We ran DFT-HSE06 on a sheet of Ga2Se2Te (remark: doubtful: this k-mesh is coarse for a metal) and found that its work function is 5.3 eV.
We ran PET-MAD-S 1.6 (machine-learned potential) on pyrite-type ZnS2 and found that its G_Hill is 39.27 GPa, its E_VRH is 101.4 GPa, its stiffness matrix element C11 is 118.2 GPa, its stiffness matrix element C12 is 62.07 GPa, its stiffness matrix element C44 is 49.18 GPa and its Hill-averaged Poisson ratio is 0.291.
We ran WC on Nb2CuAl (space group Pmmm, #47) ((001) in-plane biaxial strain of +2%) (remark: doubtful) and found that its strain energy is 9.044 meV atom⁻¹.
When GeSiO4 (space group P-421m) (+1.2% biaxial strain in the (001) plane) is calculated with HSE06@PBE, the computed energy gap is 4.8 eV.
When unstrained BaTiO3 (Pm-3m) is measured, the band gap is 3.41 eV (thermal gap from high-temperature equilibrium conductivity (above 600 C), conductivity minimum vs PO2). When cubic BaTiO3 (space group Pm-3m) (-2.4% uniaxial strain along [111]) is calculated with GW (G0W0 from PBE), the computed energy gap is 3.0 eV.
When demicheleite-(Br) (BiSBr) ((100) in-plane biaxial strain of +1.5%) is calculated with PBE+D3, the strain energy is 2.238 meV atom⁻¹ and the mean in-plane stress (negative in compression) is 0.807 GPa.
When BaGe (space group Cmcm, #63) is calculated with DFT-PBEsol, the N(E) within ~0.2 eV of EF is 0.354 states/eV per atom.
We ran DFT-PBEsol on TiPdGe (space group P4/nmm, #129) (lattice fixed to that of MoPdGe) and found that its N(E) within ~0.2 eV of EF is 0.798 states/eV per atom.
As measured, Mg2Sn (Fm-3m) at ambient pressure has a volume of 25.73 Å³/atom (diffraction). We ran PBE+D3(BJ) on antifluorite Mg2Sn (space group Fm-3m, #225) (at 3 GPa) and found that its cell volume per atom is 24 Å³ per atom.
We ran PET-MAD-S 1.6 (machine-learned potential) on In4GaAlAs6 (space group P3m1, #156) (remark: without LO-TO splitting) and found that its highest optical phonon frequency at Γ is 366 cm⁻¹.
As measured, unstrained Sb2SeTe2 (R-3m) has a volume of 30.32 Å³/atom (302 K, diffraction). We ran PET-OMat-S+D3(BJ) (machine-learned potential) on tetradymite-type Sb2SeTe2 ((0001) in-plane biaxial strain of -1.6%) and found that its cell volume per atom is 30 Å³ per atom.
When a sheet of BP is calculated with r²SCAN+D3(BJ) (remark: without LO-TO splitting), the highest optical phonon frequency at Γ is 982 cm⁻¹.
Experiment gives CdS (F-43m) a volume of 24.81 Å³/atom (diffraction). When zinc-blende CdS (space group F-43m, #216) is calculated with DFT (LDA), the cell volume per atom is 24 Å³ per atom.
We ran SevenNet-0+D3(BJ) (machine-learned potential) on ordered ScIn0.5Ga0.5O3 (space group P-6m2, #187) (remark: without LO-TO splitting) and found that its highest optical phonon frequency at Γ is 696 cm⁻¹.
When Sc5AlN6 (space group C2/m, #12) is calculated with DFT-PBE (remark: doubtful: the gap is so narrow that the bands may be inverted), the directional harmonic mean hole mass ⟨1/mh*⟩⁻¹ is 0.388 m0.
We ran GW (G0W0 from PBEsol) on Li2PdO2 (space group Immm, #71) (-2.25% [010] uniaxial strain) and found that its computed smallest direct gap is 3.404 eV.
Experiment gives FeF2 (amorphous) a saturation moment per atom of 1.3 μB (film, approximate; saturated at high field, below 21 K, magnetization). When FeF2 (space group P4_2/mnm, #136) is calculated with AM05 (remark: not the ground state), the net spin moment is 1.3 μ_B/atom.
We ran SevenNet-0 (machine-learned potential) on ordered Sc0.5In0.5N (space group R-3m, #166) (-1.5% [0001] uniaxial strain) and found that its cell volume per atom is 12 Å³ per atom.
Experimentally, unstrained NaBr (Fm-3m) has an electronic permittivity of 2.59 and a refractive index of 1.616 (at 2000 nm). When rock-salt NaBr ((111) in-plane biaxial strain of +0.75%) is calculated with DFT-PBE, the lowest optical phonon frequency at Γ (imaginary shown as negative) is 121.8 cm⁻¹, the direction-averaged optical dielectric constant is 2.825, the polarization-averaged long-wavelength refractive index is 1.681 and the birefringence (ne − no) is -0.003.
In experiments on Cu2In (P63/mmc), the formation enthalpy is -24 kJ/mol (η). When eta-Cu2In is calculated with DFT-r2SCAN, the heat of formation is 0.1 eV/atom.
We ran PET-OMAD-S (machine-learned potential) on ordered ZnS0.4Te0.6 (space group R3m, #160) (-1.5% [1-100] uniaxial strain) and found that its strain energy is 1.192 meV atom⁻¹ and its uniaxial stress σ (positive in tension) is -1.054 GPa.
We ran HSE06@PBE on ordered WS0.5Se1.5 (space group P-6m2, #187) (-3% [11-20] uniaxial strain, lateral dimensions fixed) and found that its computed smallest direct gap is 1.824 eV.
We ran rev-vdW-DF2 on ordered In0.375Ga0.625Se0.75S0.25 (space group P3m1, #156) ((0001) biaxial strain, ε∥ = +2%, ε⊥ = 0) (remark: doubtful: the gap is so narrow that the bands may be inverted) and found that its directional harmonic mean hole mass ⟨1/mh*⟩⁻¹ is 0.135 m0.
As measured, Sn (Fd-3m) has a C11 of 69 GPa (inelastic neutron scattering), a C12 of 29.3 GPa (semiconducting form) and a C44 of 36.2 GPa (gray tin, 300 K). As measured, Sn (I41/amd) has a shear modulus of 19 GPa (single crystal), a Young's modulus of 55 GPa (polycrystal, rolled) and a Poisson's ratio of 0.33 (293 K, annealed). We ran DFT-PBEsol on diamond cubic Sn and found that its G_Hill is 22.51 GPa, its E_VRH is 57.40 GPa, its stiffness matrix element C11 is 63.57 GPa, its stiffness matrix element C12 is 32.08 GPa, its stiffness matrix element C44 is 28.59 GPa and its Hill-averaged Poisson ratio is 0.275.